Calculated properties

At the PET-MAD-S 1.6 (machine-learned potential) level, InAl3As4 [P-43m] (+0.8% uniaxial strain along [001]) shows an average volume per atom of 24.3 Å^3/atom.

According to HSE06 hybrid DFT, PdRhSc2 [P4/mmm, No. 123] has an average volume per atom of 17.2 Å^3/atom.

According to GGA-PBEsol, Ge3C [R3m, No. 160] (uniaxial strain ε = -2.25% along [11-20]) has an average volume per atom of 16.9 Å^3/atom.

At the GGA-PBEsol level, Al2GaScN4 [P-42m, No. 111] (uniaxial strain ε = -3% along [001]) shows an average volume per atom of 11.5 Å^3/atom.

According to HSE06 hybrid DFT, Ir3Mn [P4/mmm, No. 123] (remark: not the ground state) has an average volume per atom of 14.0 Å^3/atom.

At the HISS+SOC level, Ta2VB2 [P4/mbm, No. 127] shows an average volume per atom of 11.5 Å^3/atom.

According to r2SCAN meta-GGA, KHCl2 [I4/mcm] has an average volume per atom of 23.5 Å^3/atom.

As measured, unstrained GeO2 (P42/mnm) has a volume of 9.20 Å³/atom (diffraction). According to GGA-PBEsol, alpha-PbO2-type GeO2 [Pbcn] (+0.75% biaxial strain in the (001) plane) has an average volume per atom of 9.3 Å^3/atom.

At the DFT-LDA level, GaNi2La [P63/mmc, No. 194] shows an average volume per atom of 17.2 Å^3/atom.

According to r2SCAN meta-GGA, Zr2Nb2CN3 [P4mm] has an average volume per atom of 11.6 Å^3/atom.

According to r2SCAN meta-GGA, Co2LiNaO4 [R-3m, No. 166] (superlattice, 2/2 stacking) has an average volume per atom of 8.6 Å^3/atom.

According to HSE12s, BiSnCuTe [R3m, No. 160] has an average volume per atom of 31.8 Å^3/atom.